Task: estimate the optB86b-vdW result for a neutral Pd-on-Ti antisite defect (Pd_Ti) in cubic PdMoTi2 in Fm-3m, #225 (32 atoms per supercell).
Answer: density of states within about 0.4 eV of the Fermi energy 0.725 states/eV per atom

Task: estimate the DFT-r2SCAN result for a Ta-for-Ni substitution (Ta_Ni) in tetragonal Al2NiO4 in I4_1/amd, #141 (1 in every 4 substituted) (remark: doubtful: the run may have ended in a false, metastable or unconverged electronic or spin state).
Answer: density of states within about 0.4 eV of the Fermi energy 0.068 states/eV per atom

Q: What does BEEF-vdW give for a neutral H interstitial in Ni3Cu4 in I4/mmm (35-atom cell)?
A: The density of states within about 0.4 eV of the Fermi energy is 0.929 states/eV per atom, the spin polarization near EF is -19.16 %, the total spin moment per cell is 2.979 μ_B and the maximum local spin moment is 0.363 μ_B.

Task: estimate the DFT-PBEsol result for a Si-for-vanadium substitution (Si_V) in D022 Pt3V in I4/mmm, #139 (1 in every 8 substituted).
Answer: density of states within about 0.4 eV of the Fermi energy 0.903 states/eV per atom, spin polarization near EF 12.81 %, total spin moment per cell 2.676 μ_B and maximum local spin moment 0.519 μ_B

Q: What does BEEF-vdW give for LaMn7O12 in Im-3?
A: The density of states within about 0.4 eV of the Fermi energy is 0.277 states/eV per atom, the spin polarization near EF is 22.48 % and the maximum local spin moment is 3.823 μ_B.
As measured, LaMn7O12 (C2/m) has an ordered moment of 3.86 μB (for Mn, the largest, on the A-site manganese, at 1.5 K, by neutron diffraction, on a powder).

Q: What does DFT (LDA) give for orthorhombic Rh5Sc6Ge in Immm, #71?
A: The density of states within about 0.4 eV of the Fermi energy is 0.512 states/eV per atom.

Task: estimate the optPBE-vdW result for a Ga-for-Sb substitution (Ga_Sb) in hexagonal CuSc4C2Sb in P-6m2, #187 (1 in every 4 substituted).
Answer: density of states within about 0.4 eV of the Fermi energy 0.503 states/eV per atom

Task: estimate the vdW-DF-C09 result for a neutral vacancy on the Y sublattice (V_Y) in tetragonal Cu2YCa2 in P4/mbm, #127 (30 atoms per supercell).
Answer: density of states within about 0.4 eV of the Fermi energy 0.762 states/eV per atom

Q: What does MS1 give for neutral interstitial In (In_i) in cubic In2Y6CO in Fm-3m, #225 (30 atoms per supercell)?
A: The density of states within about 0.4 eV of the Fermi energy is 0.476 states/eV per atom.

Q: What does DFT-r2SCAN give for a Li-for-Cu substitution (Li_Cu) in L12 Cu3Pd (1 in every 24 substituted)?
A: The density of states within about 0.4 eV of the Fermi energy is 0.344 states/eV per atom.

Q: What does MS0 give for rhombohedral Ga2InBAs4 in R3m, #160?
A: The density of states within about 0.4 eV of the Fermi energy is 0.034 states/eV per atom.

Q: What does r²SCAN+SOC give for a Sc-for-Ta substitution (Sc_Ta) (next to 7 Mo and 1 W) in orthorhombic Mo5WTa6 in Immm, #71 (dopant: Sc, 16.7%)?
A: The density of states within about 0.4 eV of the Fermi energy is 0.945 states/eV per atom.

Q: What does optB88-vdW give for a neutral Cu-on-Ta antisite defect (Cu_Ta) (14-fold site) in hexagonal Cu3Ta4 in P6/mmm, #191 (28 atoms per supercell)?
A: The density of states within about 0.4 eV of the Fermi energy is 0.843 states/eV per atom.

Q: What does DFT-HSE06 give for a neutral Zn-on-Hf antisite defect (Zn_Hf) in tetragonal Ga6ZnHf in P4/mmm, #123 (32 atoms per supercell)?
A: The density of states within about 0.4 eV of the Fermi energy is 0.324 states/eV per atom.

Q: What does SCAN+rVV10 give for neutral interstitial O (O_i) in fluorite UO2 (24 atoms per supercell) (remark: doubtful)?
A: The density of states within about 0.4 eV of the Fermi energy is 1.343 states/eV per atom and the spin polarization near EF is 98.76 %.

Q: What does SOGGA give for a Bi-for-Te substitution (Bi_Te) in a sheet of Ga2S2Te (1 in every 12 substituted)?
A: The density of states within about 0.4 eV of the Fermi energy is 0.230 states/eV per atom.